MgCd2Zn3O6, (10-10) film, about 10 Å thick ({11-20} on the underlying hexagonal axes) by HSE06@PBE => theoretical direct band gap 2.610 eV
(010) ordered AlAs0.5P0.5 surface (Pmc2_1), 6.8 Å film by PBE+D3(BJ) => theoretical energy gap 1.43 eV
α-SnSe (Pnma), sheet, 1 layer by rev-vdW-DF2 => ionization energy 4.48 eV [experimental value: SnSe (orthorhombic (GeS-type, Pnma)): ionisation energy = 4.92 eV ((100) face, XPS secondary cut-off)]
(100) NbYO4 surface (P2_1), 5.1 Å film by HSE06+D3(BJ)-ATM => theoretical energy gap 4.18 eV [experimental value: bulk NbYO4 (C2/c): optical gap = 4.4 eV (luminescence excitation spectrum)]